Computed values

1. orthorhombic Ti<sub>2</sub>CN (Pmmm, no. 47), P4/mmm order: GGA-PBEsol cell length a 3.009 Å, cell length b 4.251 Å, length of lattice vector c 9.019 Å, mass per unit volume 5.258 g/cc, average nearest-neighbor distance ⟨d<sub>NN</sub>⟩ 2.125 Å
2. monoclinic ReMoW<sub>2</sub>S<sub>8</sub> (Cm, no. 8), +1% biaxial strain in the (100) plane: PBE+D3(BJ) cell length a 24.67 Å, cell length b 3.176 Å, length of lattice vector c 5.508 Å, mass per unit volume 7.156 g/cc, average nearest-neighbor distance ⟨d<sub>NN</sub>⟩ 2.400 Å, d<sub>min</sub>(Mo–first shell) 2.408 Å
3. rhombohedral ordered WS<sub>1.5</sub>Se<sub>0.5</sub> (R3m, no. 160): PBE+D3(BJ) cell length a 3.188 Å, length of lattice vector c 36.69 Å, mass per unit volume 8.375 g/cc, average nearest-neighbor distance ⟨d<sub>NN</sub>⟩ 2.430 Å
4. rhombohedral OsNbLi<sub>2</sub>O<sub>6</sub> (R3, no. 146), -2.4% biaxial strain in the (0001) plane: GGA-PBE cell length a 5.044 Å, length of lattice vector c 13.99 Å, mass per unit volume 6.352 g/cc, average nearest-neighbor distance ⟨d<sub>NN</sub>⟩ 1.954 Å, d<sub>min</sub>(Nb–first shell) 1.954 Å, maximum first-shell bond length around niobium 2.023 Å
5. monoclinic Sr<sub>3</sub>Ge<sub>2</sub>As<sub>4</sub> (P2<sub>1</sub>/c, no. 14): GGA-PBEsol cell length a 7.591 Å, cell length b 18.41 Å, length of lattice vector c 7.448 Å, mass per unit volume 4.861 g/cc, average nearest-neighbor distance ⟨d<sub>NN</sub>⟩ 2.666 Å, conventional-cell β 111.7 deg; vs experimental value: a = 7.625, b = 18.514, c = 7.47 Å (diffraction structure determination, on the paper's own axes)
6. tetragonal ordered Cd<sub>0.5</sub>Hg<sub>0.5</sub>Te (P-4m2, no. 115), at 2 GPa: GGA-PBEsol cell length a 4.540 Å, length of lattice vector c 6.399 Å, mass per unit volume 7.155 g/cc, average nearest-neighbor distance ⟨d<sub>NN</sub>⟩ 2.774 Å, d<sub>min</sub>(Hg–first shell) 2.782 Å, maximum first-shell bond length around mercury 2.782 Å
7. trigonal VCsSe<sub>2</sub>O<sub>8</sub> (P321, no. 150): PBE+U cell length a 5.382 Å, length of lattice vector c 9.053 Å
8. ordered WS<sub>0.5</sub>Se<sub>1.5</sub>, 2D sheet, -0.8% uniaxial strain in its plane, at right angles to a shortest lattice vector: r²SCAN cell length a 3.288 Å, cell length b 5.635 Å, average nearest-neighbor distance ⟨d<sub>NN</sub>⟩ 2.468 Å, vertical height h between the lowest and highest atoms 3.386 Å, d<sub>min</sub>(Se–first shell) 2.524 Å, maximum first-shell bond length around selenium 2.538 Å